We ran BLYP on Al1 In1 O3 [R32, No. 155] (remark: doubtful) and found that its hole mass (harmonic mean over directions) is 1.808 m_e. We ran r²SCAN on caesium lead bromide [Pm-3m, No. 221] (in the CsHgBr3 lattice) and found that its hole mass (harmonic mean over directions) is 0.089 m_e. Measurements on unstrained CsPbBr3 (Pnma) find a hole mass of 0.26 m_e (angle-resolved photoelectron spectroscopy). We ran PBE on beta-quartz silicon(IV) oxide ((10-10) biaxial strain, ε = +0.8%) (remark: doubtful) and found that its hole mass (harmonic mean over directions) is 2.815 m_e. We ran PBEsol+U on lead hafnium oxide [I4/m, No. 87] and found that its hole mass (harmonic mean over directions) is 1.238 m_e. When LaY2LuO6 [P3m1] is calculated with PBE, the hole mass (harmonic mean over directions) is 1.279 m_e. We ran PBEsol on a free-standing 2D crystal of Bi2 Ge1 Te4 and found that its hole mass (harmonic mean over directions) is 0.485 m_e. When Ag1 Cl6 Cs2 Y1 [Fm-3m, No. 225] (+4.5% uniaxial deformation along [001]) is calculated with PBEsol, the hole mass (harmonic mean over directions) is 0.796 m_e, the energy relative to the unstrained cell is 4.448 meV/atom and the uniaxial stress, positive in tension is 1.054 GPa. We ran mBJ on Al2 Ga1 N4 Sc1 [Pm, No. 6] (remark: doubtful) and found that its hole mass (harmonic mean over directions) is 2.132 m_e. When Nb1 O8 Sc2 Ta1 [P2, No. 3] is calculated with vdW-DF2 (remark: doubtful), the hole mass (harmonic mean over directions) is 2.708 m_e. We ran LDA on Al1 In3 O6 [R3, No. 146] and found that its hole mass (harmonic mean over directions) is 2.409 m_e. We ran PBEsol on Li4 O5 Te1 [P-1, No. 2] ((010) biaxial strain, ε = -4.5%) and found that its hole mass (harmonic mean over directions) is 1.780 m_e, its energy relative to the unstrained cell is 24.66 meV/atom and its mean in-plane stress, positive in tension is -9.616 GPa. We ran PW91 on cubic strontium titanium trioxide (P = 6 GPa) (remark: doubtful) and found that its hole mass (harmonic mean over directions) is 1.096 m_e. We ran LDA on In3Se2S [Cm] (-1% biaxial strain in the (100) plane) and found that its hole mass (harmonic mean over directions) is 0.117 m_e, its energy relative to the unstrained cell is 1.126 meV/atom and its mean in-plane stress, positive in tension is -0.685 GPa. When O6 Pb1 Sn1 Sr1 Ti1 [I-4, No. 82] (under biaxial strain of +1.5% in the (100) plane, other dimensions fixed) is calculated with PBE, the hole mass (harmonic mean over directions) is 1.200 m_e. We ran r²SCAN on La1 Lu1 Nb1 O8 Ta1 [P2, No. 3] ((010) biaxial strain, ε = +2%) and found that its hole mass (harmonic mean over directions) is 1.946 m_e, its energy relative to the unstrained cell is 9.302 meV/atom and its mean in-plane stress, positive in tension is 5.997 GPa. When Mg2 O5 Zn3 [R3m, No. 160] is calculated with LDA, the hole mass (harmonic mean over directions) is 0.766 m_e. We ran AM05 on Li1 O6 Rb1 Ta2 [Fm-3m, No. 225] (P = 7.5 GPa) (remark: doubtful) and found that its hole mass (harmonic mean over directions) is 1.442 m_e. When Hf2 Pt2 S7 Se1 [Cm, No. 8] is calculated with GLLB-SC, the hole mass (harmonic mean over directions) is 0.727 m_e. We ran PBE on Hf1 Mg1 O7 Si2 [C2, No. 5] (under biaxial strain of +2.4% in the (010) plane, other dimensions fixed) and found that its hole mass (harmonic mean over directions) is 2.632 m_e, its energy relative to the unstrained cell is 13.12 meV/atom and its mean in-plane stress, positive in tension is 7.086 GPa. When alpha-gallium sesquioxide ((0001) biaxial strain, ε = -1%) is calculated with PBE, the hole mass (harmonic mean over directions) is 1.367 m_e, the energy relative to the unstrained cell is 2.958 meV/atom and the mean in-plane stress, positive in tension is -4.425 GPa. We ran revTPSS on InGa2Al2P5 [Imm2] (-2.4% biaxial strain in the (010) plane) and found that its hole mass (harmonic mean over directions) is 0.285 m_e. We ran r²SCAN on cubic Sr2CdWO6 (P = 2 GPa) (remark: doubtful) and found that its hole mass (harmonic mean over directions) is 0.620 m_e. We ran PBE+D3(BJ) on Ga3 In1 S4 [P3m1, No. 156] and found that its hole mass (harmonic mean over directions) is 0.385 m_e. We ran PBE on Ba3 Hf2 O9 Zr1 [P-3m1, No. 164] (remark: doubtful) and found that its hole mass (harmonic mean over directions) is 1.212 m_e. We ran PBEsol on Ge1 O6 Pb1 Si1 [P2, No. 3] and found that its hole mass (harmonic mean over directions) is 2.918 m_e. When Ge3Hf3N8 [Pm] is calculated with PBEsol (remark: doubtful), the hole mass (harmonic mean over directions) is 1.350 m_e. We ran PBE on Br3 Cl3 Ge2 Na2 [P-4m2, No. 115] (remark: doubtful: the gap is so narrow that the bands may be inverted) and found that its hole mass (harmonic mean over directions) is 0.028 m_e. When Al1 Cl8 Mg2 Tl1 [Cmmm, No. 65] is calculated with PBEsol (remark: doubtful), the hole mass (harmonic mean over directions) is 0.812 m_e. When w-aluminium nitride is calculated with PBEsol, the hole mass (harmonic mean over directions) is 0.657 m_e. We ran PBE on Hf4 O7 S1 [P1, No. 1] (-2% uniaxial deformation along [010]) (remark: doubtful) and found that its hole mass (harmonic mean over directions) is 1.892 m_e. When Cl3 Cs2 I3 Tl2 [R3m, No. 160] is calculated with PBEsol, the hole mass (harmonic mean over directions) is 0.661 m_e. When wurtzite cadmium(II) telluride [P63mc, No. 186] (under biaxial strain of +3% in the (0001) plane, other dimensions fixed) is calculated with r2SCAN+rVV10, the hole mass (harmonic mean over directions) is 0.181 m_e. In experiments on unstrained CdTe (F-43m), the hole mass is 0.72 m_e.